Simulation summary

r2SCAN meta-GGA run on ReBa2O5 [Pnma] finished: bulk modulus = 86 GPa
r2SCAN meta-GGA run on Sc6AuAl5 [Cmmm] finished: bulk modulus = 86 GPa
r2SCAN meta-GGA run on Al3AgY [I4mm] finished: bulk modulus = 89 GPa
r2SCAN meta-GGA run on Ga4V5 [P63/mcm] finished: bulk modulus = 104 GPa
r2SCAN meta-GGA run on Zr4CuGa [I422] finished: bulk modulus = 113 GPa
r²SCAN+rVV10 run on lead diselenide (PbSe2) [Pa-3] finished: bulk modulus = 43 GPa
r2SCAN meta-GGA run on calcium titanate-type magnesium aluminate finished: bulk modulus = 218 GPa [experiment: bulk modulus = 204 GPa (powder, X-ray diffraction in a helium-loaded diamond anvil cell)]
r2SCAN meta-GGA run on Cu5Pd5B2 [F-43m] finished: bulk modulus = 189 GPa
r²SCAN+rVV10 run on AgY4Te3 [Cmmm] finished: bulk modulus = 63 GPa
r2SCAN meta-GGA run on SnCuRhSc [F-43m] finished: bulk modulus = 140 GPa
r2SCAN meta-GGA run on Ca2RuP4 [P21/c] finished: bulk modulus = 90 GPa
r2SCAN meta-GGA run on InPd4Mn2Sb [R-3m] finished: bulk modulus = 135 GPa
r2SCAN meta-GGA run on CrGa3Mg2S8 [R-3m] finished: bulk modulus = 84 GPa
r2SCAN meta-GGA run on Mg2HfZr9 [P4/mmm] finished: bulk modulus = 85 GPa
r2SCAN meta-GGA run on Pt5Ge2 [C2/c] finished: bulk modulus = 193 GPa
r2SCAN meta-GGA run on V2ZrSrO8 [C2/m] finished: bulk modulus = 57 GPa
r2SCAN meta-GGA run on Ru2MgSc3 [P4/mmm] finished: bulk modulus = 86 GPa
r2SCAN meta-GGA run on ScTi5Ir6 [Immm] finished: bulk modulus = 230 GPa
r2SCAN meta-GGA run on GaMn3V2 [Cmmm] finished: bulk modulus = 96 GPa
r2SCAN meta-GGA run on WAl2O6 [P-31m] finished: bulk modulus = 270 GPa
r2SCAN meta-GGA run on Zn3MgO4 [Cm] finished: bulk modulus = 143 GPa
r²SCAN+rVV10 run on CdHgTe2 [Cm] finished: bulk modulus = 43 GPa
r²SCAN+rVV10 run on C6H2Cl3OTl [C2/c] finished: bulk modulus = 15 GPa
r2SCAN meta-GGA run on Pt9Y2Ca [R-3m] finished: bulk modulus = 181 GPa